ZrNbMoP3 [R3]
functional: DFT (PBEsol)
C44: 182.2 GPa
VRH Poisson's ratio: 0.241
speed of sound (longitudinal, polycrystalline): 7.267 km/s
vt (polycrystal): 4.246 km/s
Debye temperature (elastic): 558.4 K

Mg3NbN3 [Cmcm]
functional: LDA+SOC
formation enthalpy: -1.0 eV per atom

antimony(III) oxide [P31c]
functional: GLLB-SC
computed Eg^dir: 3.397 eV
measured: Sb2O3 (Pccn): optical gap 3.32 eV (taking the transition as direct, at an unstated temperature, by diffuse reflectance, on a powder)

BaCoSiO6 [P312]
functional: hybrid DFT (HSE06)
remark: not the ground state
harmonic mean of the directional hole effective masses: 1.392 m₀
Hill shear modulus: 41.15 GPa
VRH Young's modulus: 110.4 GPa
C11: 207.4 GPa
C12: 124.7 GPa
C13: 61.54 GPa

NbIr2Ga [I4/mmm]
functional: hybrid DFT (HSE06)
lowest Γ-point phonon frequency excluding acoustic modes (imaginary reported as negative): 120.4 cm-1

ordered Cs2NaAs0.5P0.5 [P-6m2]
functional: M08-HX
computed Eg^dir: 2.157 eV

MnSiAl [P4_2/mmc]
functional: DFT (PBEsol)
formation enthalpy: -0.3 eV per atom

ScMoCr4 [F-43m]
functional: PET-OMat-S (machine-learned potential)
Hill shear modulus: 67.11 GPa
VRH Young's modulus: 180.5 GPa
C11: 270.9 GPa
C12: 155.1 GPa
C44: 74.07 GPa
VRH Poisson's ratio: 0.345

PdCuIn4 [I422]
functional: SCAN+rVV10
remark: doubtful
density of states N(E) averaged over approximately EF ± 0.2 eV: 0.357 states/eV per atom

NiAu3 [P4/mmm], -4.5% isotropic strain within the (001) plane
functional: hybrid DFT (HSE06)
remark: without LO-TO splitting
highest phonon wavenumber at q = 0 (without LO–TO splitting): 218 cm-1

TiNb5Sb2 [P-4m2]
functional: DFT (PBEsol)
incompressibility: 177 GPa

Mg3Zn4S5Se2 [R3m]
functional: rev-vdW-DF2
harmonic mean of the directional hole effective masses: 0.603 m₀

ordered Sn0.25Ge0.125Si0.625 [P3m1]
functional: HISS+SOC
remark: doubtful
computed Eg^dir: 0.431 eV

Ni8Sn [I4/mmm], +3% biaxial strain parallel to (001), zero out-of-plane strain
functional: DFT (r2SCAN)
remark: without LO-TO splitting
highest phonon wavenumber at q = 0 (without LO–TO splitting): 242 cm-1

BaMgAg2V2O8 [P-3], +1.5% [1-100] uniaxial strain
functional: HSE12s
computed E_gap: 4.7 eV

La2NiP2 [I4/mmm], +3% biaxial strain in the (100) plane
functional: r2SCAN-L
density of states N(E) averaged over approximately EF ± 0.2 eV: 0.285 states/eV per atom
strain energy Es: 14.48 meV atom⁻¹
mean in-plane stress σ∥ (positive = tensile): 3.556 GPa